compound, space group, theory, result, expt.
LaBiOS₂, No. 129, HSE06, calculated smallest valence-to-conduction band separation at the same k-point 1.21 eV, "band gap 1.1 eV (layered BiS2-type, ceramic, 300 K, ultraviolet photoemission)"
K₃TaSe₅, No. 176, r2SCAN+rVV10, mean atomic volume 27.5 A^3/atom, -